Computed values

Au2NiIn (I4/mmm) was studied in PBEsol, where its calculated energy band gap equals 0.00 eV.
Within PBEsol, K2TaNbO6 (Cm) (+1% uniaxial strain along [001]) is found to have an average volume per atom of 12.8 Å3/atom.
Within r2SCAN, N3 Ti1 V1 Zr1 (P3m1) is found to have an average volume per atom of 10.1 Å3/atom.
Within r2SCAN, Al6 Cu1 Ru2 (C2/c) (under uniaxial strain of -1% in the [010] direction) is found to have a longest Ru bond length in the first coordination shell of 2.521 Å and an average strain perpendicular to the loading direction of 0.377 %.
VNi5As (P4/mmm) was studied in r2SCAN, where its E_form equals -0.17 eV per atom.
Ca1 Li2 Si1 Te4 (I-42m) was studied in PBEsol, where its ρ_calc equals 4.412 g/cc, its average nearest-neighbor distance ⟨dNN⟩ equals 2.675 Å, its a-axis lattice constant equals 7.468 Å, its cell parameter along the c axis equals 7.997 Å and its ⟨d⟩ from the Ca site to its 4 NNs equals 3.305 Å.
Within MACE-MPA-0 (machine-learned potential), La1 P1 Rh2 (Cmmm) is found to have a minimum optical phonon frequency ω_min at the Γ point (imaginary modes negative) of 70.38 cm-1.
Within HSE12, Bi2 O2 Te1 (I4/mmm) (remark: doubtful) is found to have a calculated energy band gap of 0.58 eV.
Within r2SCAN, PdNiCuIn (Pmmm) is found to have an E_form of -0.22 eV per atom.
Within PET-OMat-S (machine-learned potential), Ti2CoCu (I4/mmm) is found to have a minimum optical phonon frequency ω_min at the Γ point (imaginary modes negative) of 102.1 cm-1.
Br6 Cs2 K1 V1 (Fm-3m) (ferromagnetic) was studied in WC, where its calculated energy band gap equals 0.00 eV.
Ru3Al2Co7 (P3m1) was studied in BEEF-vdW, where its net magnetization equals 0.58 μB/atom.
Within PET-OMat-S (machine-learned potential), Li7Cu (C2/m) is found to have a minimum optical phonon frequency ω_min at the Γ point (imaginary modes negative) of 77.97 cm-1.
Within LDA (VWN), Ni (Fm-3m) is found to have an electronic density of states near the Fermi level (within about 0.2 eV) of 1.719 states/eV per atom, a mean Fermi velocity ⟨vF⟩ of 2.779 10⁵ m/s, a spin polarisation near the Fermi level of -79.44 % and a largest on-site spin moment of 0.609 μB. Experimentally, Ni (Fm-3m) has an ordered moment of 0.62 μB (for Ni, neutron scattering).
NiCo5Ge3 (P63/mcm) (at 4 GPa) was studied in PBEsol+DMFT, where its calculated energy band gap equals 0.00 eV.
LaAu2GeSb (P4/nmm) (on the lattice of LaPd2GeSb) was studied in SCAN, where its electronic density of states near the Fermi level (within about 0.2 eV) equals 0.281 states/eV per atom.
Within PET-OMat-S+D3(BJ) (machine-learned potential), I4 Li1 Y1 (P-1) is found to have a polycrystalline shear modulus in the Voigt-Reuss-Hill approximation of 8.90 GPa, an aggregate Young's modulus Y (VRH) of 22.45 GPa, a highest Γ-point phonon frequency of the simulation cell of 241.5 cm-1, a ΔE relative to the P2/m configuration of -4.978 meV atom⁻¹ and a Poisson's ratio (Hill) of 0.262.
Ag1 P1 S2 (P4mm) was studied in r2SCAN (remark: without LO-TO splitting), where its top zone-centre optical mode equals 515 cm-1.
Mo1 Nb1 S6 Ti1 (P3m1) ((0001) in-plane biaxial strain of +1%) was studied in optB86b-vdW (remark: doubtful: the average over energy may be far from the value at the Fermi level itself, and can even change the other way), where its electronic density of states near the Fermi level (within about 0.2 eV) equals 0.504 states/eV per atom.
Within GW (G₀W₀@r2SCAN), BiSb3S3Te3 (Pm) is found to have a calculated energy band gap of 0.38 eV.
Within HSEsol, AgCuCdSiTe4 (I-4) (-0.8% biaxial strain in the (001) plane) is found to have a calculated energy band gap of 1.10 eV.
Within SG4, Lu1 O4 Ta1 (I41/a) is found to have a calculated energy band gap of 4.39 eV.
Co1 Cu2 O2 Pb2 S2 (I4/mmm) was studied in PBEsol, where its electronic density of states near the Fermi level (within about 0.2 eV) equals 0.511 states/eV per atom, its spin polarisation near the Fermi level equals -57.83 % and its largest on-site spin moment equals 1.596 μB.
Within PBEsol, Ge2 Mg1 O5 Sn2 (Cm) (cell parameters taken from MgCd2Sn2O5) (remark: doubtful: a control may not isolate what it is meant to, or may not be quite as described) is found to have an electron effective mass m* of 0.58 m₀.